First-principles data

PBEsol+DMFT gives gamma′-Ni3Al a long-time d-shell moment in the paramagnet (maximum over sites) of 0.157 μB and a maximum instantaneous local moment of a d shell of 0.999 μB.
PBEsol gives V6CrOs3Ru2 (No. 71) a density of electronic states g(E) within roughly 0.4 eV on either side of the Fermi level of 1.073 states/eV per atom, a Voigt–Reuss–Hill shear modulus of 124.7 GPa, a Hill Young's modulus EH of 327.5 GPa, a maximum zone-centre phonon frequency ω_max of the modelled cell of 305.2 cm⁻¹, an excess enthalpy over a mechanical mixture of Immm V6CrRu5 and Immm V6CrOs5 of -11.29 meV atom⁻¹ and a Poisson's ratio (Hill) of 0.313.
r2SCAN+SOC predicts that Zn_{Pd} (site 3 of 4) in keithconnite (Pd20Te7) (sublattice concentration 1/20) has a density of electronic states g(E) within roughly 0.4 eV on either side of the Fermi level of 0.421 states/eV per atom.
PBEsol gives the (110) surface of Mn2CoSn (F-43m) (6.3 Å film) (remark: doubtful: the cells may be in different spin or electronic states, so their differences needn't come from the stated change) a magnetic moment per atom of 1.90 μ_B/atom.
r²SCAN gives CsHIF7 (No. 2) an a-axis lattice constant of 5.322 Å, a cell parameter along the b axis of 8.201 Å, a cell parameter along the c axis of 8.446 Å, a mass per unit volume of 3.943 g/cm^3, an average nearest-neighbor distance of 1.781 Å and a shortest interatomic distance of 1.000 Å. In the lab, it shows a = 5.303, b = 8.163, c = 8.437 Å (120 K, X-ray diffraction, on the paper's own axes).
optPBE-vdW gives Nb5PdSe8 (Pm) (far pair) a density of electronic states g(E) within roughly 0.4 eV on either side of the Fermi level of 0.443 states/eV per atom.
MS1 predicts that neutral v_{Sr} in SrYAl4 (No. 216) (24-atom cell, chemical potentials of the pure elements) (remark: doubtful: it includes the strain energy of another functional's geometry) has a formation enthalpy of 1.31 eV.
HSE06 gives a (100)-oriented monoclinic WP2 surface (11.1 Å slab) an E_vac − EF of 4.80 eV.
WC predicts that Cs2TaBr2I4 (No. 12) has a density of electronic states g(E) within roughly 0.4 eV on either side of the Fermi level of 0.759 states/eV per atom.
SCAN+rVV10 gives Co_{Pt} (10-fold site) in MoPt2Si3 (No. 26) (sublattice concentration 1/8) a density of electronic states g(E) within roughly 0.4 eV on either side of the Fermi level of 0.193 states/eV per atom.
BEEF-vdW predicts that P substituting for O (1-fold site) in ZnSeO3 (Pnma) (4.17% P) has a net spin magnetisation per cell of 1 μB and a maximum site-projected spin moment of 0.350 μB.
TASK predicts that a (001) slab of tolovkite (IrSbS) (9.0 Å slab) has an EA of 4.25 eV.
HSE12 gives the (110) surface of Cs2KCrBr6 (Fm-3m) (15.7 Å film) a magnetic moment per atom of 0.30 μ_B/atom.
optB88-vdW gives neutral v_{Zr} (next to 4 Ag and 8 Zr) in HfZr4Ag (No. 123) (24 atoms per supercell) a density of electronic states g(E) within roughly 0.4 eV on either side of the Fermi level of 1.175 states/eV per atom.
r²SCAN gives In_{Ga} (site 1 of 3) in Ga3Al4P6As (No. 8) (sublattice concentration 1/9) an a-axis lattice constant of 17.00 Å, a cell parameter along the b axis of 3.902 Å, a cell parameter along the c axis of 9.554 Å, a mean distance between the dopant and its 4 nearest neighbours of 2.522 Å and a per-atom volume change ΔV/V0 of 1.141 %.
r2SCAN+D3(BJ) gives neutral Ta_{i} in HfZrTaS6 (No. 149) (27 atoms per supercell) a maximum host-atom displacement of 2.917 Å.
PBEsol gives neutral v_{Cs} in Cs2SbOF5 (No. 107) (36-atom cell, chemical potentials of the pure elements) a formation enthalpy of 5.20 eV.
PBEsol predicts that the (001) surface of RbHgBr3 (C2/m) (10.2 Å film) has an ionization potential (IP) of 6.34 eV.
PBEsol gives a (100)-oriented KNaEuNbO5 surface (No. 129) (8.5 Å slab) a magnetic moment per atom of 0.67 μ_B/atom.
vdW-DF3-opt2 predicts that Hf_{Ta} in Ta2CoAl3 (No. 166) (sublattice concentration 1/8) has a density of electronic states g(E) within roughly 0.4 eV on either side of the Fermi level of 0.788 states/eV per atom.
HISS predicts that the (110) surface of Co4AgAl5 (P4/mmm) (8.0 Å film) has an E_vac − EF of 4.67 eV.
LDA predicts that CrRu2Be (Fm-3m) has a density of electronic states g(E) within roughly 0.4 eV on either side of the Fermi level of 0.699 states/eV per atom.
r²SCAN gives Ga2Al2S2Te3Se (P1) a transverse wave speed cT in a polycrystalline solid of 2.133 km/s and a Debye temperature from elastic wave velocities of 231.1 K.
HSE06 gives Nb_{W} in Zr2WMo3 (No. 166) (sublattice concentration 1/4) a density of electronic states g(E) within roughly 0.4 eV on either side of the Fermi level of 0.450 states/eV per atom.